DFT results

Within PBE, hexagonal close-packed palladium (10-10) (11.8-Å-thick slab) is found to have a WF of 5.2 eV. Experimentally, Pd (Fm-3m) has a work function of 4.99 eV (Richardson value, thermionic emission).
Within PBE, the (100) surface of HfNi2Si2 (I4/mmm) (3.8 Å film) is found to have a WF of 4.4 eV.
Within PBE, CdLi2SiGe2 (11-20) (R3m) (6.5-Å-thick slab) is found to have a WF of 4.0 eV.
Within LAK, a sheet of WMoS2Te2 (Cm) (2 layers) is found to have a WF of 3.0 eV.
A freestanding sheet of PtVS2Se2 was studied in PBE, where its WF equals 5.5 eV.
Within PBEsol, the (111) surface of L12 TaCo3 (Pm-3m) (8.3 Å film) is found to have a WF of 5.0 eV.
Within PW91, CrW4 (0001) (R-3m) (9.0-Å-thick slab) is found to have a WF of 4.2 eV.
Within r2SCAN, MnYSi (100) (P4/nmm) (9.7-Å-thick slab) (remark: doubtful) is found to have a WF of 3.5 eV.
Within vdW-DF-cx, a freestanding sheet of vulcanite (cupric telluride) (Pmmn) (number of layers: 2) is found to have a WF of 4.4 eV.
Within PBEsol, NiPtCo (100) (P4/nmm) (6.6-Å-thick slab) is found to have a WF of 4.8 eV.
Within PBE+D3(BJ), a sheet of NbSe2 (P63/mmc) (5 layers) is found to have a WF of 5.6 eV. When NbSe2 (P63/mmc) is measured, the work function is 5.9 eV.
Within PBE, Al2CuCoRu2 (100) (Cmmm) (6.2-Å-thick slab) is found to have a WF of 4.7 eV.